Calculated properties

formula; symmetry; case; method; remark; result; experiment
Ag5SbO4Se; P4/nmm, #129; -; PBEsol; -; density of states within about 0.4 eV of the Fermi level 0.120 states/eV per atom; -
rhombohedral Ba2BiTaO6; -; -; LDA; -; volume 15.2 Å³/atom; -
SnC2N2S2; P-1; -; r2SCAN+rVV10; -; "lattice constant a 4.788 Å; lattice constant b 5.681 Å; lattice constant c 10.23 Å; density 2.880 g/cm³; mean distance to the nearest neighbour 1.446 Å"; a = 4.924 Å (single crystal, single-crystal X-ray diffraction, on the paper's own axes)
Y3Sc3Ta2O14; C2, #5; -; r2SCAN; -; mean distance from the Sc site to its first shell of neighbours 2.226 Å; -
C3FN; P2_1/m, #11; under 3 GPa pressure; DD-r2SCANH; -; calculated band gap 7.14 eV; -
B2 SrS; -; -; HSE06; -; "calculated smallest direct gap 2.850 eV; hole mass (harmonic mean over directions) 0.429 m_e"; SrS (NaCl type, Fm-3m): smallest direct gap = 4.83 eV (single crystal, 2 K, direct gap at X point)
Zr3P4; I-43d; -; SevenNet-l3i5 (machine-learned potential); without LO-TO splitting; highest zone-center phonon 297 cm-1; -
Zr4AlN5; R-3m, #166; -; MACE-MPA-0 (machine-learned potential); -; "shear modulus (Hill average) 112.4 GPa; Young's modulus (Hill average) 290.6 GPa; elastic constant C11 363.1 GPa; elastic constant C12 164.0 GPa; elastic constant C13 161.1 GPa; elastic constant C33 404.6 GPa"; -
VMo2PtSe8; P2/m, #10; -; LDA; -; calculated band gap 0.00 eV; -
Mn2Ag3; I4/mmm, #139; -; MACE-MPA-0 (machine-learned potential); not the ground state; volume 17.0 Å³/atom; -
TiCoNiZn; F-43m, #216; -; PET-OMat-S (machine-learned potential); -; lowest optical phonon at the zone centre (negative if imaginary) 184.8 cm⁻¹; -
Ti2W2Co2NiPt; Cmmm, #65; +1% (001) biaxial strain, out-of-plane dimension fixed; PBEsol; -; "density of states within about 0.2 eV of the Fermi level 0.955 states/eV per atom; energy relative to the unstrained cell 4.070 meV/atom; mean in-plane stress, positive in tension 5.135 GPa"; -
Cu2In3Bi2; C2/m, #12; -; r2SCAN; -; volume 23.4 Å³/atom; -
Fe2Al3Si; Fd-3m, #227; -; r2SCAN; -; "lattice constant a 10.67 Å; density 4.832 g/cm³; mean distance to the nearest neighbour 2.407 Å"; a = 10.806 Å (single crystal, single-crystal X-ray diffraction)
TiHf2TaSi4; Pmmm, #47; -; PBEsol; -; volume 15.9 Å³/atom; -
hexagonal La2O2S; -; +4.5% (0001) biaxial strain, out-of-plane dimension fixed; B3PW91; -; calculated smallest direct gap 4.818 eV; -